PBEsol run on Sr2TiZrO6 (P4/mmm) finished: volume per atom = 12.9 Å3/atom
MACE-MPA-0 (machine-learned potential) run on orthorhombic In2GaSb2P (Imm2) finished: volume per atom = 30.5 Å3/atom
rigid-ion Morse (force field) run on SnSi3O8 (Immm), -2% biaxial strain in the (001) plane finished: volume per atom = 9.0 Å3/atom
r²SCAN+D3(BJ) run on trigonal InGaSe2 (P3m1), +1.5% biaxial strain in the (0001) plane finished: volume per atom = 27.6 Å3/atom
PBE+D3(BJ) run on rhombohedral Bi2STe2 (R3m), at 1.5 GPa finished: volume per atom = 29.4 Å3/atom; vs observed: Bi2STe2 (R-3m) at ambient pressure: volume 32.48 Å³/atom (diffraction)
r²SCAN run on rhombohedral Cd2SSe (R3m) finished: volume per atom = 27.0 Å3/atom
SevenNet-0 (machine-learned potential) run on orthorhombic MgCd2ZnS4 (Pmmm), at 3 GPa finished: volume per atom = 18.5 Å3/atom
PBEsol run on NiAs-type chromium monotelluride, +1.2% biaxial strain in the (11-20) plane finished: volume per atom = 21.2 Å3/atom; vs observed: unstrained CrTe (P63/mmc): volume 21.31 Å³/atom (diffraction)
MACE-MPA-0+D3(BJ) (machine-learned potential) run on cuprite cuprous oxide, -1.5% uniaxial strain along [001] finished: volume per atom = 12.7 Å3/atom; vs observed: unstrained Cu2O (Pn-3m): volume 12.96 Å³/atom (diffraction)
PBEsol run on Mg2CuGeO4 (Cm) finished: volume per atom = 10.3 Å3/atom
PET-OMat-S (machine-learned potential) run on rhombohedral Sn3GeTe4 (R3m), -2.4% biaxial strain in the (10-10) plane finished: volume per atom = 31.8 Å3/atom
r²SCAN+rVV10 run on BaPbTi2O6 (P4mm) (remark: doubtful: it relaxed to a cell whose proportions differ from the given one's by over 8%) finished: volume per atom = 12.7 Å3/atom
PBE run on half-Heusler MgPtSb (F-43m) finished: volume per atom = 21.3 Å3/atom
PET-OMat-S (machine-learned potential) run on monoclinic WTi3Si3Ge (Pm), +1.2% biaxial strain in the (001) plane finished: volume per atom = 15.4 Å3/atom
PET-OMat-S (machine-learned potential) run on RuIrSi4 (P4/mmm) finished: volume per atom = 15.6 Å3/atom
rigid-ion Morse (force field) run on monoclinic BST50 (BaSrTi2O6) (Pm), +1.6% biaxial strain in the (100) plane finished: volume per atom = 12.6 Å3/atom
r²SCAN run on tetragonal WMo3N2 (P-4m2), P-4m2 order with 50% unlike pairs finished: volume per atom = 12.0 Å3/atom
SevenNet-0 (machine-learned potential) run on tetragonal Fe13Co3 (P4/mmm), +1.5% biaxial strain in the (001) plane finished: volume per atom = 11.7 Å3/atom
PBE run on rhombohedral Al6C3P2 (R-3m) finished: volume per atom = 14.6 Å3/atom
PET-OMat-S (machine-learned potential) run on hexagonal W5MoN6 (P-6m2), +1% biaxial strain in the (0001) plane finished: volume per atom = 10.4 Å3/atom
PET-OMat-S (machine-learned potential) run on lithium niobate-type TiFeO3, at 5 GPa finished: volume per atom = 10.5 Å3/atom; vs observed: TiFeO3 (R-3) at ambient pressure: volume 10.53 Å³/atom (diffraction)
PBE run on orthorhombic GeSiO4 (Pmn21) finished: volume per atom = 8.9 Å3/atom
SevenNet-l3i5+D3(BJ) (machine-learned potential) run on rhombohedral NaLiTa2O6 (R32) finished: volume per atom = 11.4 Å3/atom
PET-MAD-S 1.6 (machine-learned potential) run on orthorhombic Hf2ZrRuN4 (Pmmm), +1.6% biaxial strain in the (001) plane finished: volume per atom = 11.5 Å3/atom
PBE run on orthorhombic Sn2CSe6 (C222), at 3 GPa finished: volume per atom = 31.4 Å3/atom
PBE+U run on SrSc2NiO5 (I4/mcm) finished: volume per atom = 11.7 Å3/atom
GFN1-xTB (tight binding) run on hexagonal HfV4C3 (P63/mmc), +2% uniaxial strain along [0001] (remark: doubtful: it relaxed to a cell whose proportions differ from the given one's by over 8%) finished: volume per atom = 10.9 Å3/atom
PET-OMAD-S (machine-learned potential) run on CdHgZnTe3 (P3m1) finished: volume per atom = 32.3 Å3/atom
PET-OMAD-S (machine-learned potential) run on trigonal Cu4AlGa3O8 (P-3m1) finished: volume per atom = 10.7 Å3/atom
PET-MAD-S 1.6 (machine-learned potential) run on Sc2Zn2CP2 (P-6m2), -1.2% biaxial strain in the (0001) plane finished: volume per atom = 16.6 Å3/atom
MACE-MPA-0 (machine-learned potential) run on cubic LiNiGa2 (Fm-3m) finished: volume per atom = 12.9 Å3/atom
MACE-MPA-0 (machine-learned potential) run on rhombohedral AgGaOTe (R3m), at 2 GPa (remark: doubtful: it relaxed to a cell whose proportions differ from the given one's by over 8%) finished: volume per atom = 19.9 Å3/atom